Calculated properties

formula  symmetry  functional  volume [Å³ per atom]  observed
SiC  Cmc21  r2SCAN meta-GGA  11  volume = 10.35 Å³/atom (292 K, diffraction)
C7 Ge2 Zr8  P-3m1  r2SCAN meta-GGA  14  -